Computed values

DFT (PBE) gives RuCoPtNi (Pmm2) a density of states within about 0.2 eV of the Fermi level of 1.230 states/eV per atom, a mean Fermi velocity of 2.716 10⁵ m/s, a spin polarisation near the Fermi level of -9.73 % and a largest spin moment on one atom of 1.126 μB.

r2SCAN meta-GGA predicts that glaserite-type K3NaSe2O8 (P-3m1) (+1.5% uniaxial strain along [1-100]) has an energy relative to the unstrained cell of 0.569 meV/atom and a uniaxial stress, positive in tension of 0.772 GPa.

DFT (PBE) gives rhombohedral CuCdO2 (R3m) (remark: doubtful) a shortest distance from Cu to its first shell of neighbours of 1.972 Å.

HSE06 hybrid DFT predicts that a 2D sheet of PbPS3 (+1% equibiaxial in-plane strain) has an electron affinity of 3.94 eV.

r2SCAN meta-GGA gives TiO2(B) (C2/m) (-2% uniaxial strain along [010]) a longest distance from Ti to its first shell of neighbours of 2.166 Å and a mean transverse strain of 0.634 %.

BLYP predicts that rhombohedral In3Sc3YN7 (R3m) has a calculated smallest direct gap of 1.397 eV.

GW (G₀W₀@PBEsol) gives rhombohedral YOF (R-3m) a calculated smallest direct gap of 7.220 eV. In experiments on YOF (R-3m), the band gap is 7.2 eV (powder).

vdW-DF-C09 gives monoclinic Al2Ga4P5Sb (Cm) (-0.8% isotropic strain within the (010) plane) a hole mass (harmonic mean over directions) of 0.207 m_e.

MACE-MPA-0 (machine-learned potential) predicts that hexagonal ordered Ta0.5Nb0.5N (P-6m2) (remark: without LO-TO splitting) has a highest zone-center phonon frequency of 566 cm-1.

DFT (PBEsol) predicts that orthorhombic NiSi (Pmmn) (uniaxial strain ∥ [001]: -1.5%) has a volume of 11.3 Å³/atom. Experimentally, unstrained NiSi (Pnma) has a volume of 12.10 Å³/atom (diffraction).

DFT (PBE) gives orthorhombic Ni3Pd (Cmmm) (uniaxial strain ∥ [001]: -0.5%) a lattice constant a of 5.150 Å, a lattice constant b of 7.226 Å, a lattice constant c of 2.607 Å, a density of 9.671 g/cm³, a mean distance to the nearest neighbour of 2.573 Å and a shortest distance from Ni to its first shell of neighbours of 2.573 Å.

r²SCAN+D4 predicts that zinc-blende GaSb (F-43m) has a calculated band gap of 0.49 eV. In the lab, GaSb (F-43m) shows a band gap of 0.7 eV (sphalerite).